DFT results

With r2SCAN, we obtain for cubic Zn₁₆S₁₅ [I4̄3m] a volume of 19.4 Å³/atom.

Calculations on hexagonal TbBeP [P6₃/mmc] with r2SCAN yield a volume of 15.9 Å³/atom.

Calculations on monoclinic KCa₂Ta₃O₁₀ [P2₁/m] (treated as non-magnetic) with r2SCAN yield a volume of 13.9 Å³/atom.

Calculations on triclinic GdCuAuGe₂₄Si₃₂P₅ [P1] with r2SCAN yield a volume of 21.1 Å³/atom.

With r2SCAN, we obtain for orthorhombic CaGaI₃ [Pnma] a volume of 41.3 Å³/atom.

Calculations on orthorhombic PtSeCl [Pmmn] with rev-vdW-DF2 yield a volume of 22.3 Å³/atom.

Calculations on orthorhombic NbPdTe₅ [Cmcm] with r²SCAN+rVV10 yield a volume of 28.0 Å³/atom.

Calculations on Cs2KYH6 [Fm-3m] with PBE0 yield a volume of 22.4 Å³/atom.

Calculations on monoclinic Zn₂SnSiN₄ [Pc] with r²SCAN+rVV10 yield a volume of 11.7 Å³/atom.

With r2SCAN, we obtain for Mn3O(SeO3)3 [C2/m] a volume of 13.9 Å³/atom.

Calculations on monoclinic VW₆MnZn₈Al₁₆ [Pm] with r²SCAN+rVV10 yield a volume of 14.4 Å³/atom.

With r²SCAN+D4, we obtain for monoclinic SbTe₂ [C2/m] a volume of 33.7 Å³/atom.

With r2SCAN, we obtain for Na2In2Te3 [C2/m] a volume of 33.6 Å³/atom.

With r²SCAN+U, we obtain for triclinic Ba₁₅BiCu₈W₈O₄₈ [P1] a volume of 13.6 Å³/atom.

With r2SCAN, we obtain for rhombohedral ZnIn₂SnO₆ [R3] a volume of 12.0 Å³/atom.

Calculations on orthorhombic Al₃AsS₃ [Pmm2] with r²SCAN+rVV10 yield a volume of 22.1 Å³/atom.

With r²SCAN+rVV10, we obtain for triclinic LiMgZn₁₂AlGeF₃₂ [P1] a volume of 11.2 Å³/atom.

Calculations on triclinic Y₂Zr₅O₁₃ [P1] with r2SCAN yield a volume of 12.0 Å³/atom.

Calculations on cubic Mn₂NiSi [F4̄3m] with r2SCAN yield a volume of 12.0 Å³/atom.

With r2SCAN, we obtain for TlGaTe2 [C2] a volume of 34.7 Å³/atom. In experiments on TlGaTe2 (I4/mcm), the volume is 30.48 Å³/atom (diffraction).

Calculations on HoIr2P2 [I4/mmm] with r2SCAN yield a volume of 15.4 Å³/atom.

Calculations on monoclinic CaRh₅In₄ [C2/m] with PBEsol yield a volume of 16.6 Å³/atom.

Calculations on tetragonal SnGe₂Si [I4̄2d] with r²SCAN+rVV10 yield a volume of 24.4 Å³/atom.

Calculations on monoclinic PtTe₂ [P2₁/c] with r2SCAN yield a volume of 29.6 Å³/atom. In the lab, PtTe2 (P-3m1) shows a volume of 24.43 Å³/atom (diffraction).

With rev-vdW-DF2, we obtain for hexagonal Pt₂BiSb [P6̄m2] a volume of 22.3 Å³/atom.

Calculations on rhombohedral MgNiMn₃O₈ [R3̄m] with r²SCAN+U yield a volume of 10.8 Å³/atom.

Calculations on rhombohedral V₃Mn₂ [R3̄m] with r2SCAN yield a volume of 12.9 Å³/atom.

With r2SCAN, we obtain for LaAl3C3 [P63/mmc] a volume of 13.5 Å³/atom.

With r²SCAN+rVV10, we obtain for monoclinic NaGeSi₂As₃ [C2/m] a volume of 23.3 Å³/atom.

With r2SCAN, we obtain for PrSc7Hf8N16 [C2/m] a volume of 11.8 Å³/atom.

Calculations on Nb5Cu4Si4 [I4/m] with r2SCAN yield a volume of 14.3 Å³/atom. In experiments on it, the volume is 14.38 Å³/atom (diffraction).

Calculations on rhombohedral RbScTe₂ [R3̄m] with r²SCAN+rVV10 yield a volume of 33.8 Å³/atom.